First-principles data

Within r2SCAN meta-GGA, Y4Ge2N [#139] is found to have a volumetric mass density of 5.35 g/cm3, an energy relative to the most stable decomposition products of 100 meV per atom, a cohesive energy Ec of 5.30 eV/atom and a DOS at EF of 0.70 per eV per atom.
Within r2SCAN meta-GGA, BiAsO3 [P-1] is found to have a shear modulus of 22 GPa and an elastic modulus (E) of 53 GPa.
Within r2SCAN meta-GGA, spinel GaV2O4 [#227] is found to have a bulk modulus B of 209 GPa.
MoSn16Ge8Si7 [#81] was studied in r2SCAN meta-GGA, where its mean atomic volume equals 28.3 Å3/atom.
K4Hg3MoS8 [P2] was studied in r2SCAN+rVV10, where its volumetric mass density equals 4.27 g/cm3 and its cohesive energy Ec equals 3.10 eV/atom.
In experiments on AgCO2 (P21/c), the volume is 12.44 Å³/atom (300 K, diffraction). silver(I) oxalate (AgCO2) [#14] was studied in r2SCAN meta-GGA, where its mean atomic volume equals 12.2 Å3/atom.
Ag2HgGeTe2Se2 [#5] was studied in r2SCAN+rVV10, where its shear modulus equals 13 GPa and its elastic modulus (E) equals 33 GPa.
Within r2SCAN meta-GGA, MnZnGe [Amm2] is found to have an enthalpy of formation of 0.00 eV/atom.